Compound, Space group, System, lab value, Theory, Remark, Magnetic moment [μB/atom]
MnBaSb₂, "I4/mmm, tetragonal", -, -, WC, -, 0.00
VGaBa₂O₆, "Fm-3m, cubic", -, -, PBE+U, -, 0.00
BaMn2As4, Fddd, -, -, PBE, -, 0.42
K2Ni2Ta4O13, C2/m, -, -, PBE+U, -, 0.19
rutile-type VF₂, -, -1% equibiaxial strain in (001), -, PBE, -, 1.00
MoCrCN, "P3m1, trigonal", +2% equibiaxial strain in (0001), -, PBEsol, -, 0.18
NiPtCo, "Imm2, orthorhombic", -2% equibiaxial strain in (001), -, PBEsol, -, 0.94
CoHfSi, "F-43m, cubic", -1.5% equibiaxial strain in (110), -, LDA, -, 0.13
MnPS₃, "C2/m, monoclinic", +1.5% equibiaxial strain in (001), -, rev-vdW-DF2, -, 0.00
AlCuAgCo, "I-4m2, tetragonal", +2% equibiaxial strain in (001), -, PBE, -, 0.00
CoRu3GeSi3, Pm, -, -, LDA, -, 0.02
D019 SnFe₃, -, +1% equibiaxial strain in (0001), "SnFe3 (P63/mmc): net moment = 1.7 μB/atom (at 2 K, by SQUID magnetometry, on a single crystal)", PBEsol, -, 1.74
CrHfSb₂, "P-3m1, trigonal", +1% equibiaxial strain in (0001), -, LDA, -, 0.00
WVS2Se2, P3m1, +2% biaxial strain in the (0001) plane, -, LDA, -, 0.09
L12 MnNi3, Pm-3m, -, "saturation moment per atom = 1.1 μB (Cu3Au type, 0 K, ordered state)", LDA, -, 0.97
V2Sn3S8Se2, P3m1, -1.5% biaxial strain in the (0001) plane, -, PBE+D3(BJ), -, 0.14
L12 Pt3Fe, Pm-3m, -, "Pt3Fe (disordered, Fm-3m): saturation moment per atom = 1 μB (disordered by plastic deformation, 24.9 at.% Fe)", AM05, not the ground state, 1.06
Co₃Mn, "P4/mmm, tetragonal", -1% equibiaxial strain in (001), "unstrained Co0.75Mn0.25 (alloy, Fm-3m): saturation moment per atom = 0.5 μB (magnetisation)", PBEsol, -, 2.06
VTiNb₂O₈, "Cm, monoclinic", -0.8% equibiaxial strain in (001), -, r2SCAN, -, 0.17
MnKF₃, "P4/mmm, tetragonal", -, -, r2SCAN, -, 0.00
MnAuSi, "F-43m, cubic", -, -, PBE, -, 1.33
TaHfVS₆, "P3m1, trigonal", cell parameters taken from VHfTaSe₆, -, LDA, -, 0.12
Ni₈PtFe₃, "Pmmm, orthorhombic", +1.5% equibiaxial strain in (001), -, PBEsol, -, 1.15
ordered In₀.₅Al₀.₅MnSn, "P4mm, tetragonal", (001)-layered antiferromagnetic order, -, PBE, -, 0.00